Simulation summary

MgPt6Al [P4/mmm]; hybrid DFT (HSE06); computed Eg 0.00 eV
chalcopyrite MgSnSb2; DFT (r2SCAN); computed Eg 0.73 eV
CaMgSe2 [R-3m]; DD-RSH-CAM; computed Eg 3.81 eV
Hf3Ti2In [Cmmm], at 6 GPa; hybrid DFT (HSE06); computed Eg 0.00 eV
ScGaAl2N4 [Pmm2], +2% biaxial strain in the (001) plane; hybrid DFT (HSE06); computed Eg 3.84 eV
InGa2N3 [Imm2]; LDA (VWN); computed Eg 0.75 eV
B2 CoFe [Pm-3m], ε_biax = +2.4% in the (110) plane, all other strains zero; DFT (PBEsol); computed Eg 0.00 eV [lab value: unstrained CoFe (phase not stated): band gap = 0 eV (metallic, no gap)]
TaTiC [Pmmn]; DFT (PBEsol); computed Eg 0.00 eV
RbK3Na4S4 [I4mm], shear strain of +3.6% between the [100] and [001] directions; SCAN0; computed Eg 4.46 eV
LaPdAuAg [R3m]; DFT (LDA); computed Eg 0.00 eV
Sn3Ge4C [P3m1]; revTPSS; computed Eg 0.00 eV
alpha-Zn3V2O8; AK13; computed Eg 3.14 eV [lab value: band gap = 2.96 eV (powder, UV-vis absorption edge with integrating sphere)]